DFT results

PBEsol gives a sheet of PdNb2S3Se3 (+1.2% biaxial strain in its plane) (remark: doubtful) a workfunction of 5.46 eV.
r2SCAN gives Ta₃Nb₅N₈ (tantalum niobium nitride) (space group P3m1, #156) a cell volume per atom of 10.8 Å^3/atom.
PBE predicts that Co₂Pd₅Cu₂₁ intermetallic (space group P4/mmm, #123) has a cell volume per atom of 12.6 Å^3/atom.
vdW-DF2 gives SnPtSe4 (space group P2/m) a ΔEf of -0.33 eV per atom.
LDA predicts that NaCuS (sodium copper sulfide) (space group P4/nmm, #129) (+3% biaxial strain in the (001) plane) has a conduction-band effective mass of 0.11 m₀.
PBEsol predicts that Ga₄PAsSb₂ (space group Cm, #8) (+1.6% biaxial strain in the (001) plane) has a cell volume per atom of 25.2 Å^3/atom.
rigid-ion Morse (force field) predicts that cubic ZrBaO₃ (space group Pm3̄m, #221) (-1.2% biaxial strain in the (110) plane) has a cell volume per atom of 14.6 Å^3/atom. Experiment gives unstrained ZrBaO3 (Pm-3m) a volume of 14.73 Å³/atom (diffraction).
rev-vdW-DF2 gives SnGeSe2 (space group Pmn21) a longest center-to-vertex distance in the Sn coordination polyhedron of 2.806 Å.
LDA gives Sn₃GeO₄ (space group Cm, #8) a cell volume per atom of 16.0 Å^3/atom.
PBE predicts that a sheet of SnZrF6 (-0.5% biaxial strain in its plane) has an electron affinity of 2.03 eV.
PW91 predicts that Mn6AuGaC2 (space group P4/mmm) (-0.5% biaxial strain in the (100) plane) (remark: doubtful: it includes the strain energy of another functional's geometry) has an elastic strain energy of 1.330 meV atom⁻¹.
PET-OMAD-S (machine-learned potential) gives Co₂CuPtAl₄ intermetallic (space group P1, #1) a cell volume per atom of 12.7 Å^3/atom.
PET-MAD-S 1.6 (machine-learned potential) predicts that TiRuC (titanium ruthenium carbide) (space group P6̄2m, #189) (remark: without LO-TO splitting) has a highest optical phonon frequency at Γ of 487 1/cm.
PBE predicts that Ge4S2SeTe (space group I-4m2) has a ΔEf of -0.12 eV per atom.
PBE gives a 2D slab of MnPO₃ (remark: not the ground state) an electron affinity of 5.27 eV.
LDA gives buetschliite (CaK₂C₂O₆) (-0.5% biaxial strain in the (0001) plane) a directionally averaged hole effective mass (harmonic mean) of 1.986 m₀, an elastic strain energy of 0.287 meV atom⁻¹ and an avg. in-plane stress (+ = tension) of -0.713 GPa.
PBE gives HfTiO₄ (hafnium titanium oxide) (space group I4₁md, #109) (+2.25% biaxial strain in the (001) plane) a conduction-band effective mass of 1.43 m₀.
PBE gives CaTe (space group Pm-3m) a total energy with respect to the NaCl-type structure of 390.0 meV atom⁻¹.
PBEsol predicts that Hf4Pt3NiGe4 (space group R3m) has a conduction-band effective mass of 1.09 m₀.
PET-OMat-S (machine-learned potential) predicts that Na2Cd3Te4 (space group P-43m) has a lowest optical phonon frequency at Γ (imaginary shown as negative) of 34.14 1/cm.
PET-OMAD-S (machine-learned potential) gives NaAsSTe (space group Pmm2) a lowest optical phonon frequency at Γ (imaginary shown as negative) of -332.2 1/cm.
PBEsol predicts that BaTi2HfO6 (space group R32) (at 6 GPa) has a cell volume per atom of 11.5 Å^3/atom.
HSE06 predicts that HgCdS₂ (mercury cadmium sulfide) (space group P3m1, #156) has a theoretical Eg of 1.11 eV.
PET-OMat-S (machine-learned potential) gives ZrTaCu₂ intermetallic (space group P4mm, #99) a ΔEf of 0.05 eV per atom.